orthorhombic Ag5InSnSb [Pmm2] was studied in LDA (remark: without LO-TO splitting), where its highest zone-center phonon frequency equals 162 cm⁻¹.
Within vdW-DF-cx, tetragonal AuZn2 [I4/mmm] (+2.25% axial strain along [110] at fixed cross-section) (remark: without LO-TO splitting) is found to have a highest zone-center phonon frequency of 210 cm⁻¹.
LT-TiPtGe (uniaxial strain ε = +0.8% along [001]) was studied in PBEsol (remark: without LO-TO splitting), where its highest zone-center phonon frequency equals 249 cm⁻¹.
Within PET-OMat-S (machine-learned potential), PbZnSeTe [R3m] (remark: without LO-TO splitting) is found to have a highest zone-center phonon frequency of 163 cm⁻¹.
brookite TiO2 [Pbca] (biaxial ε∥ = +3%, (100) plane) was studied in rigid-ion Morse (force field) (remark: without LO-TO splitting), where its highest zone-center phonon frequency equals 824 cm⁻¹. Experiment gives unstrained TiO2 (P42/mnm) a highest zone-centre phonon of 828 cm⁻¹ (300 K, polarised Raman).
cubic CaTlBi [F-43m] was studied in r2SCAN (remark: without LO-TO splitting), where its highest zone-center phonon frequency equals 118 cm⁻¹.
Within rigid-ion Morse (force field), trigonal MgCo7O8 [P3m1] (remark: not the ground state; without LO-TO splitting) is found to have a highest zone-center phonon frequency of 656 cm⁻¹.
Within PBEsol, orthorhombic Cs2PdBr3Cl [Amm2] (remark: without LO-TO splitting) is found to have a highest zone-center phonon frequency of 305 cm⁻¹.